First-principles data

With r2SCAN+D4, we obtain for HP1-SiS<sub>2</sub> a volume of 23.0 Å³ per atom. As measured, SiS2 (I-42d) has a volume of 21.34 Å³/atom (diffraction).
Calculations on tetragonal CuHg<sub>2</sub>AlSe<sub>4</sub> [I-4] with PBEsol yield a formation energy of -0.41 eV per atom.
With optB86b-vdW, we obtain for tetragonal ordered LiIn<sub>0.75</sub>Ga<sub>0.25</sub> [P4/mmm] (remark: doubtful: it includes the strain energy of another functional's geometry) a formation energy of -0.28 eV per atom.
With PBEsol, we obtain for CsK3Cl4 [Cmmm] (+3% biaxial strain in the (010) plane) (remark: without LO-TO splitting) a highest zone-center phonon frequency of 160 cm⁻¹.
Calculations on beta-PbO2 [P42/mnm] (-2.4% biaxial strain in the (100) plane) with LDA yield an energy relative to the unstrained cell of 5.804 meV/atom and a mean in-plane stress, positive in tension of -3.127 GPa.
With r2SCAN+SOC, we obtain for tetragonal YLuV<sub>2</sub>Se<sub>8</sub> [I-4] ((001) biaxial strain, ε = +1.5%) a calculated smallest direct gap of 0.290 eV.
With HISS+SOC, we obtain for tetragonal ordered Sc<sub>0.8</sub>In<sub>0.2</sub>N [I4/m] a mean electron effective mass of 0.45 electron masses.
Calculations on rhombohedral Al<sub>5</sub>PBi<sub>2</sub>Sb<sub>2</sub> [R3m] with HSE12s yield a mean electron effective mass of 0.12 electron masses.
Calculations on TiNbP2 [P-3m1] with HSE06 yield a calculated band gap of 0.00 eV.
Calculations on AlB2-type HfB<sub>2</sub> with PET-MAD-S 1.6 (machine-learned potential) yield a lowest optical phonon at the zone centre (negative if imaginary) of 424.3 cm⁻¹.
With HSE06, we obtain for trigonal Y<sub>2</sub>ErAuZn<sub>2</sub> [P-3m1] a density of states within about 0.2 eV of the Fermi level of 0.589 states/eV per atom, a spin polarisation near the Fermi level of 0.97 % and a largest spin moment on one atom of 3.051 μB.
Calculations on monoclinic ordered Zn<sub>0.5</sub>Cd<sub>0.5</sub>SnPAs [C2] with PET-MAD-S 1.6 (machine-learned potential) (remark: without LO-TO splitting) yield a highest zone-center phonon frequency of 322 cm⁻¹.
With r²SCAN, we obtain for rhombohedral ordered PbGeS<sub>0.5</sub>Te<sub>1.5</sub> [R3m] (remark: without LO-TO splitting) a highest zone-center phonon frequency of 203 cm⁻¹.
Calculations on SnGe [Pmna] (+2% uniaxial strain along [010]) with PBEsol yield a volume of 28.7 Å³ per atom.
Calculations on orthorhombic IrCu<sub>3</sub> [Pmmm] with AM05 yield a lowest optical phonon at the zone centre (negative if imaginary) of 99.73 cm⁻¹.
With HSE06, we obtain for rhombohedral ordered Mg<sub>0.25</sub>Hg<sub>0.25</sub>Zn<sub>0.5</sub>S [R3m] a lattice constant a of 3.958 Å, a lattice constant c of 39.04 Å, a density of 4.551 g/cm³, a mean distance to the nearest neighbour of 2.390 Å, a shortest distance from Mg to its first shell of neighbours of 2.432 Å and a longest distance from Mg to its first shell of neighbours of 2.451 Å.
Calculations on rhombohedral Zr<sub>2</sub>VRe [R-3m] with r²SCAN yield an elastic constant C33 of 239.5 GPa, an elastic constant C44 of 74.50 GPa, a highest zone-centre vibration of the computed cell of 223.7 cm⁻¹, a largest spin moment on one atom of 2.551 μB, a Poisson's ratio (Hill average) of 0.307 and a longitudinal speed of sound in a polycrystal of 5.106 km/s.
With SG4, we obtain for orthorhombic Ga<sub>3</sub>BP<sub>4</sub> [Amm2] a formation energy of -0.22 eV per atom.
Calculations on trigonal Ba<sub>5</sub>Sb<sub>4</sub>O<sub>15</sub> [P-3m1] with r²SCAN yield a volume of 14.4 Å³ per atom.
Calculations on rhombohedral BaCuGe<sub>2</sub> [R-3m] with AM05 yield a volume of 22.4 Å³ per atom.
With r²SCAN, we obtain for cubic CuBC<sub>4</sub>N<sub>4</sub> [P-43m] ((111) biaxial strain, ε = +2.4%) an energy relative to the unstrained cell of 3.370 meV/atom and a mean in-plane stress, positive in tension of 1.575 GPa.
With PBEsol, we obtain for orthorhombic Ga<sub>2</sub>O<sub>3</sub> [Pbcn] (+2% [001] uniaxial strain, lateral dimensions fixed) an energy relative to the unstrained cell of 4.071 meV/atom and a uniaxial stress, positive in tension of 6.668 GPa.
Calculations on trigonal RhPt<sub>2</sub> [P-3m1] with r²SCAN yield a bulk modulus of 276 GPa.
With r²SCAN, we obtain for Zn3Cd2In2S8 [F222] (remark: without LO-TO splitting) a highest zone-center phonon frequency of 333 cm⁻¹.